Calculated properties

ilmenite-type zinc metastannate [R$\bar{3}$, #148], at p = 10 GPa | GGA-PBEsol | volume 10.8 Å³ per atom
ordered Al$_{0.5}$In$_{0.5}$S [R$\bar{3}$m, #166] | GGA-PBEsol | density of states within about 0.2 eV of the Fermi level 0.096 states/eV per atom | shear modulus (Hill average) 25.65 GPa | Young's modulus (Hill average) 67.79 GPa | elastic constant C11 118.5 GPa | elastic constant C12 36.93 GPa | elastic constant C13 34.28 GPa
Sn$_4$Cd$_3$S$_3$Se$_4$ [R3m, #160] | GGA-PBEsol | energy of formation -0.46 eV per atom
CrTa$_{11}$ [Cmmm, #65], under biaxial strain of +2.4% in the (001) plane, other dimensions fixed | SCAN+rVV10 | density of states within about 0.4 eV of the Fermi level 1.296 states/eV per atom
SrNb$_2$O$_6$ (strontium metaniobate) [Pbcn, #60], cell parameters taken from CaNb$_2$O$_6$ | r²SCAN | mean electron mass 2.67 electron masses
HgAg$_4$Ge$_2$Te$_7$ [Cc, #9] | optPBE-vdW (remark: doubtful: it includes the strain energy of another functional's geometry) | energy of formation -0.04 eV per atom
Al$_5$NbTi$_6$ [P2/m, #10], shear strain of +1.5% between the [100] and [010] directions | r²SCAN | density of states within about 0.4 eV of the Fermi level 0.771 states/eV per atom | energy relative to the unstrained cell 1.080 meV/atom | shear stress 1.411 GPa
Zn2SeTe [P3m1] | Stillinger-Weber (force field) | shear modulus (Hill average) 31.31 GPa | Young's modulus (Hill average) 82.57 GPa | elastic constant C11 131.9 GPa | elastic constant C12 62.81 GPa | elastic constant C13 47.16 GPa | elastic constant C33 110.2 GPa
Al$_6$NiTi [C2/m, #12], at p = 5 GPa | DFT-LDA | computed band gap 0.00 eV
C$_2$N$_2$S$_3$ [Pnma, #62] | rev-vdW-DF2 | mean electron mass 0.90 electron masses
WScMg$_2$O$_6$ [R3, #146] | vdW-DF-cx | density of states within about 0.2 eV of the Fermi level 0.678 states/eV per atom
NiCr [P4/mmm, #123] | PET-OMat-S (machine-learned potential) | energy of formation 0.04 eV per atom
Zn$_2$Cd$_2$Se$_3$Te [P3m1, #156] | PBEsol0 | computed smallest direct gap 1.338 eV
Al$_3$Ru$_2$ [I4/mmm, #139], uniaxial [100] strain of +1.5% | rSCAN (remark: doubtful: the average over energy may be far from the value at the Fermi level itself, and can even change the other way) | density of states within about 0.2 eV of the Fermi level 0.230 states/eV per atom
SnHf$_2$S$_5$Se [P3m1, #156], -1.5% biaxial strain parallel to (0001) | rev-vdW-DF2 (remark: doubtful: the gap is so narrow that the bands may be inverted) | hole mass (harmonic mean over directions) 0.295 m_e
Au$_3$Mo [I4/mmm, #139] | r²SCAN | energy of formation 0.33 eV per atom
Ru$_{21}$B$_6$Sn$_2$ [Fm$\bar{3}$m, #225] | MACE-MPA-0 (machine-learned potential) | bulk modulus 292 GPa
C$_6$Br$_6$ [P2$_1$/c, #14], under biaxial strain of +1.5% in the (100) plane, other dimensions fixed | HSE06+D3 | mean electron mass 0.61 electron masses
Mg5Cd3 [Cmmm] | MACE-MPA-0 (machine-learned potential) | energy of formation -0.08 eV per atom
cubic potassium hexachlororhenate, uniaxial [001] strain of -1.5% | MACE-MPA-0 (machine-learned potential) (remark: not the ground state) | volume 29.0 Å³ per atom [experiment: unstrained K2ReCl6 (Fm-3m): volume = 26.64 Å³/atom (diffraction)]
Hg$_2$Cd$_2$SeTe$_3$ [P3m1, #156] | HSE | computed band gap 0.22 eV
Al$_6$AgNi$_2$Co$_6$ [Fmmm, #69] | r²SCAN (remark: doubtful: it includes the strain energy of another functional's geometry) | energy of formation -0.31 eV per atom
GaInLa$_4$N$_2$ [P$\bar{6}$m2, #187] | PBEsol+SOC | density of states within about 0.2 eV of the Fermi level 1.077 states/eV per atom
Mg2IrZnO6 [R3], +3% shear strain between [11-20] and [0001] | r²SCAN | density of states within about 0.2 eV of the Fermi level 0.714 states/eV per atom | energy relative to the unstrained cell 1.498 meV/atom | shear stress 1.532 GPa
Mg$_3$Ir$_4$Fe [P4/mmm, #123] | HSE | energy of formation -0.38 eV per atom
IrMn3Ag2 [Pm], -1% biaxial strain in the (001) plane | r²SCAN | volume 15.5 Å³ per atom
zinc-blende titanium carbide [F$\bar{4}$3m, #216] | HSE | computed smallest direct gap 1.150 eV
beta-lithium nitride | HSE | volume 8.3 Å³ per atom [experiment: Li3N (P6/mmm): volume = 11.36 Å³/atom (diffraction)]
ZnCoBa$_2$O$_2$S$_2$ [P3m1, #156] | PBEsol+DMFT | largest lasting moment of a d shell in the paramagnet 2.821 μB | largest instantaneous moment of a d shell 2.858 μB
Pb4Hg2Se5Te [P-3m1] | DFT-LDA | density of states within about 0.4 eV of the Fermi level 0.203 states/eV per atom
CuPt$_2$NiSc$_4$ [R$\bar{3}$m, #166] | GGA-PBEsol | volume 16.7 Å³ per atom
SnMg$_2$Se$_4$ [Fd$\bar{3}$m, #227] | HSE | computed band gap 0.48 eV